Crystal  Symmetry  Case  measured  Method  Remark  Result
Ta3VW4  P4/mmm  -  -  DFT (r2SCAN)  -  phonon-induced electrical resistivity parallel to the basal plane at 300 K 7.959 μΩ-cm; e-ph resistivity at 300 K (I ∥ c) 10.04 μΩ-cm; e-ph coupling constant 0.509; electron mean free path at 300 K 9.270 nm
BaZnSn  Cmcm  -  BaZnSn (P63/mmc): volume 31.37 Å³/atom (diffraction)  DFT (PBEsol)  -  volume per atom 30.4 Å³ per atom
ordered Mg0.5Zn0.5S  R3m  -4.5% biaxial strain in the (0001) plane  -  DFT (r2SCAN)  -  relative change in the (0001) interplanar spacing 3.142 %
KY2NbO6  R3  -  -  r2SCAN+D3(BJ)  doubtful  electron effective mass 3.88 m_e